Simulation summary

Crystal  Symmetry  System  Theory  Remark  Result  experimental value
Fr2WOCl5  I4mm, tetragonal  +2% biaxial strain parallel to (001)  PET-MAD-S 1.6 (machine-learned potential)  -  strain energy per atom 0.830 meV per atom; average in-plane stress (tensile positive) 0.253 GPa  -
Cd4S3Te  Cmmm, orthorhombic  -  OFR2  -  V/N 22 Å³ per atom  -
silicon carbide  Imm2, orthorhombic  +0.8% biaxial strain parallel to (100)  r2SCAN  without LO-TO splitting  maximum zone-center phonon frequency (no LO-TO splitting) 898 cm^-1  unstrained SiC (3C (zinc blende), F-43m): highest zone-centre phonon 797.5 cm⁻¹ (292 K, FTIR reflectance)
CsRb2InBr3Cl  Pm, monoclinic  -  r2SCAN  without LO-TO splitting  maximum zone-center phonon frequency (no LO-TO splitting) 136 cm^-1  -
Ba4N2HCl  R-3m, rhombohedral  -  PET-MAD-S 1.6 (machine-learned potential)  -  V/N 26 Å³ per atom  -
β-cristobalite silica  I-42d, tetragonal  -2% [110] uniaxial strain  HSE06+BSE  -  binding energy of the lowest zero-momentum exciton 1.307 eV; n(589 nm) with excitonic effects 1.543  unstrained SiO2 (amorphous, fused quartz): refractive index 1.46 (visible); unstrained SiO2 (α-quartz, P3121): exciton binding energy 0.6 eV (single crystal, approximate, absorption edge minus first exciton peak)
Cd2ZnSeTe2  I-4m2  -  LDA  -  lowest zone-centre optic mode frequency (negative when imaginary) 40.05 cm^-1  -
CuAl5O8  F-43m, cubic  -  r2SCAN  -  V/N 9 Å³ per atom  -
LaAgCdSb2  P3m1  at 2 GPa  HSE06  without LO-TO splitting  maximum zone-center phonon frequency (no LO-TO splitting) 149 cm^-1  -
Pb5S3Se2  R-3m, rhombohedral  -  SevenNet-l3i5 (machine-learned potential)  -  E_form -0.6 eV atom⁻¹  -
W2Nb2Ge3Si5  P4mm, tetragonal  -  LDA  -  V/N 14 Å³ per atom  -
CaLa2Cu  P4/mmm, tetragonal  -  PBEsol  -  crystallographic density D_x 5.121 g/cm3; average nearest-neighbor distance 3.211 Å; lattice parameter a 3.691 Å; lattice parameter c 9.080 Å; average Cu-site bond length (8 nearest neighbors) 3.051 Å  -
In2Al3P4As  R3m, rhombohedral  -  r2SCAN  -  V/N 23 Å³ per atom  -
Sr2MgSb2  Cmc21  -1.6% uniaxial strain along [001]  PET-MAD-S 1.6 (machine-learned potential)  without LO-TO splitting  maximum zone-center phonon frequency (no LO-TO splitting) 253 cm^-1  -
MoCu3  Pmmn, orthorhombic  -  optPBE-vdW  -  V/N 13 Å³ per atom  -
Rb2AuBr  R-3m  -  PBEsol  -  ε_s 6  -
Rh2Cu  I4/mmm, tetragonal  -  HSE06  -  theoretical bandgap 0.0 eV  -
Mg3CdAs8  C222, orthorhombic  -  r2SCAN  -  Mg–neighbour distance averaged over the 4 closest atoms 2.671 Å  -
Sr4N2Se  Cmcm  on the lattice of Ca4N2Se  r2SCAN+rVV10  -  theoretical lowest direct bandgap 0.972 eV  -
Ba3TiSe5  I4/mcm, tetragonal  -  MACE-MPA-0+D3(BJ) (machine-learned potential)  -  arithmetic mean of the Voigt and Reuss shear moduli 21.00 GPa; Hill Young's modulus E_H 53.02 GPa; second-order elastic constant C11 55.32 GPa; second-order elastic constant C12 22.85 GPa; second-order elastic constant C13 30.03 GPa; second-order elastic constant C33 60.09 GPa  -
ruthenium sesquisilicide  I4/mmm, tetragonal  -  rev-vdW-DF2  -  V/N 13 Å³ per atom  Ru2Si3 (P-4c2): volume 13.47 Å³/atom (diffraction)
Ca4AsP11  P1, triclinic  -2% biaxial strain parallel to (100)  r2SCAN  -  theoretical bandgap 1.4 eV  -
Sr3AlIn2  P4/mmm  -  rev-vdW-DF2  doubtful  density of states N(E) averaged over approximately E_F ± 0.2 eV 0.583 states/eV per atom  -
KNa2Sb  Fm-3m  -  GLLB-SC  -  theoretical bandgap 2.5 eV  band gap 1.0 eV